First-principles data

crystal, symmetry, system, lab value, method, remark, result
TaSiCSn, Pmm2, -, -, PET-OMat-S (machine-learned potential), -, lowest zone-center optical phonon frequency (negative if imaginary) 65.36 cm-1
vanadium tungsten molybdenum sulfide V2WMoS8, "P3m1, No. 156", -, -, r2SCAN+rVV10, doubtful: it includes the strain energy of another functional's geometry, formation energy -1.1 eV atom⁻¹
SnSi3O8, "C2/m, No. 12", +2% biaxial strain in the (010) plane, -, rigid-ion Morse (force field), -, E_strained − E_unstrained 9.465 meV per atom; average in-plane stress (tensile positive) 7.829 GPa
NbVZn6, P4/mmm, -1.5% biaxial strain in the (001) plane, -, DFT-PBE, -, volume 14 Å3/atom
BeZn2S2Se, "P3m1, No. 156", -, -, GLLB-SC, -, harmonic mean of the directional hole effective masses 0.400 m_0
tin oxide SnO2, -, two-dimensional crystal, -, DFT-PBEsol, -, lowest zone-center optical phonon frequency (negative if imaginary) 401.3 cm-1
Mo3VSe4Te4, "Cm, No. 8", -, -, r2SCAN+rVV10, -, DOS within ~0.4 eV of E_F 0.440 states/eV per atom
hafnium zirconium titanium oxide Hf2ZrTiO8, "Pm, No. 6", +0.8% uniaxial strain along [010], -, DFT-PBEsol, -, lattice parameter a 5.321 Å; b-axis length 3.420 Å; c 7.540 Å; density 7.797 g/cm^3; average nearest-neighbor distance ⟨d_NN⟩ 2.019 Å; shortest Ti–neighbor distance in the first coordination shell 1.937 Å
lead zirconium oxide Pb3Zr2O7, "I4/mmm, No. 139", -, -, SevenNet-0 (machine-learned potential), without LO-TO splitting, ω_max(Γ) 681 cm-1
MoAl2 intermetallic, "I41/amd, No. 141", +2% biaxial strain in the (001) plane, -, DFT-PBE, -, volume 16 Å3/atom
cubic BaZrO3, "Pm-3m, No. 221", -, volume 14.73 Å³/atom (diffraction), DFT (r2SCAN), -, volume 15 Å3/atom
Tl3SbTe3, R3m, -, -, DFT-PBE, -, density 7.014 g/cm^3; average nearest-neighbor distance ⟨d_NN⟩ 3.068 Å; lattice parameter a 11.14 Å; c 7.390 Å; average distance from the Te site to its first coordination shell 2.831 Å
Ag5Pb2O6, P-31m, -2.4% uniaxial strain along [0001], "unstrained Ag5Pb2O6 (P-31m): a = 5.941, c = 6.435 Å (diffraction)", DFT-PBE, -, lattice parameter a 6.115 Å; c 6.346 Å; density 8.481 g/cm^3; average nearest-neighbor distance ⟨d_NN⟩ 2.167 Å; shortest Ag–neighbor distance in the first coordination shell 2.108 Å; maximum first-shell bond length around silver 2.320 Å
strontium yttrium cobalt oxide SrY2CoO5, "Immm, No. 71", -, -, DFT-PBEsol, -, lattice parameter a 3.624 Å; b-axis length 5.627 Å; c 11.29 Å; density 5.831 g/cm^3; average nearest-neighbor distance ⟨d_NN⟩ 2.168 Å; shortest O–neighbor distance in the first coordination shell 1.812 Å
magnesium zinc oxide MgZnO2, "P3m1, No. 156", "+2% biaxial strain in the (0001) plane, other dimensions held", -, DFT-PBE, -, static relative permittivity 9
strontium ruthenium tin oxide Sr2RuSnO6, "C2/m, No. 12", +2% uniaxial strain along [001], -, DFT-PBE, -, magnetization M 0.2 Bohr magnetons per atom
PdPt3Ge2Si2, Pm, +1.2% biaxial strain in the (001) plane, -, MACE-MPA-0 (machine-learned potential), -, volume 16 Å3/atom
Ti2RuCu intermetallic, "P21/m, No. 11", -, -, PET-OMat-S (machine-learned potential), -, lowest zone-center optical phonon frequency (negative if imaginary) 93.35 cm-1
wurtzite InAs, "P63mc, No. 186", "-4.5% biaxial strain in the (0001) plane, other dimensions held", "InAs (P63mc): highest zone-centre phonon 217.2 cm⁻¹ (nanostructure, 78 K, Raman scattering)", DFT-PBE, without LO-TO splitting, ω_max(Γ) 226 cm-1
CoNiAl2 intermetallic, "P4/mmm, No. 123", -2.4% biaxial strain in the (110) plane, -, LAK, -, DOS within ~0.2 eV of E_F 0.259 states/eV per atom; mean Fermi velocity ⟨v_F⟩ 7.111 10⁵ m/s; spin polarisation near the Fermi level 17.51 %; maximum local spin moment 1.167 μB
silver gold sulfide AgAuS, "Cmcm, No. 63", -, -, DFT-PBEsol, doubtful: the gap is so narrow that the bands may be inverted, harmonic mean of the directional hole effective masses 0.085 m_0
ilmenite-type MnNiO3, "R-3, No. 148", -1.6% biaxial strain in the (11-20) plane, "unstrained MnNiO3 (ilmenite, R-3): a = 4.905 Å (298 K)", DFT-PBEsol, -, lattice parameter a 4.797 Å; c 13.13 Å; density 6.064 g/cm^3; average nearest-neighbor distance ⟨d_NN⟩ 1.864 Å; shortest Mn–neighbor distance in the first coordination shell 1.846 Å; maximum first-shell bond length around manganese 1.939 Å
PbCdSe2, R3m, -, -, PET-OMat-S (machine-learned potential), -, volume 35 Å3/atom
HfSSe, "C2/m, No. 12", -, -, PBE+D3(BJ), -, lowest zone-center optical phonon frequency (negative if imaginary) 55.10 cm-1